First-principles data

## CaAu2O4 (I41/a)
r²SCAN results
B0: 114 GPa

## BaSn3 (P63/mmc)
r²SCAN results
crystallographic density Dx: 6.34 g/cc
decomposition energy (negative if stable): 28 meV/atom
energy of cohesion: 3.45 eV per atom
total DOS at the Fermi energy: 0.40 per eV per atom

## PtCu6 (R-3)
r²SCAN results
magnetic moment: 0.00 Bohr magnetons per atom

## Ca3Bi2Sb (P63/mcm)
r2SCAN+rVV10 results
magnetic moment: 0.00 Bohr magnetons per atom

## Gd3NCl6 (P-1)
an estimate of Ce³⁺'s light (PBEsol ΔSCF and a learned potential's force constants) results
estimated ΔE_Stokes(Ce³⁺): 0.21 eV
estimated FWHM of each of the two Ce³⁺ emission bands at room temperature: 185 meV

## pyrochlore Hg2Ru2O7
HSE06 results
calculated band-gap energy: 1.09 eV

## YAgTe2 (P-421m), Te vacancy
r2SCAN+rVV10, against HSE06's band edges results
defect donor level below the conduction band edge: 0.97 eV
deepest defect level measured from the nearest band edge: 0.47 eV

## Pb2VO2(SeO3)2Cl (P21)
HSE06 results
calculated lowest direct bandgap: 2.63 eV

## Mg2HgCdS4 (I-42m)
a hybrid's calculation of manganese's light (HSE06 ΔSCF on r2SCAN+U's structure, scaled to measurement) results
emission energy Eem of Mn²⁺: 2.119 eV

## La2Ir3Sn5 (Ibam)
r²SCAN results
ΔEf: -0.68 eV per atom

## Li7W5O16 (P-1)
r2SCAN+U results
remark: the magnetic order is undecided
magnetic moment: 0.00 Bohr magnetons per atom

## fergusonite LaNbO4 (C2/c)
r2SCAN, of the electrons alone, at long wavelengths results
refractive index anisotropy (Δn): 0.096
real part of the refractive index: 2.104
lab value: refractive index 2.087 (at 589 nm, least principal value)

## MgSnAsP (I212121)
r²SCAN results
B0: 58 GPa

## TiWRe2 (Fm-3m), Va_{Ti}[0]
LDA results
ΔM_tot per vacancy: 0.00 Bohr magnetons

## TiVRe2 (Fm-3m)
r²SCAN results
crystallographic density Dx: 13.66 g/cc
decomposition energy (negative if stable): 11 meV/atom
energy of cohesion: 6.56 eV per atom
total DOS at the Fermi energy: 0.50 per eV per atom

## WSb2O6 (010) (P-1)
r²SCAN results
surface energy σ: 0.49 J m-2

## Bi2SbSe (R-3m), (0001) surface
r2SCAN+rVV10 results
WF: 4.65 eV

## SnSeS (P21/c)
r2SCAN+rVV10 results
lowest hole effective mass in any crystal direction: 0.41 m₀
hole effective mass in the heaviest direction: 5.58 m₀
abs(Ev↑ − Ev↓): 0.00 eV
energy separation to the next band at the valence band maximum: 0.19 eV

## Mg14HgFeSi8O32 (P-1), carriers: electrons
HSE06 with spin-orbit coupling where it matters, over all directions results
remark: without spin-orbit coupling
me*: 0.75 m₀

## Sc5Sn3 (P63/mcm)
r²SCAN results
cell volume per atom: 23.4 Å^3/atom
lab value: volume 22.85 Å³/atom (diffraction)

## Ba8Zn7Tc(CO3)8F16 (P-6)
r²SCAN results
magnetic moment: 0.08 Bohr magnetons per atom

## CaCdSe2 (P-4m2)
r2SCAN+rVV10, without spin-orbit coupling, averaged at 300 K, over all directions results
average effective mass of holes: 3.11 m₀

## silver(I) perrhenate (AgReO4) (I41/a)
r2SCAN+rVV10 results
ΔEf: -1.43 eV per atom
lab value: formation enthalpy -736.4 kJ/mol

## Al2SnTe (I-42d)
HSE06 results
calculated lowest direct bandgap: 1.72 eV
calculated SOC-corrected band gap: 1.46 eV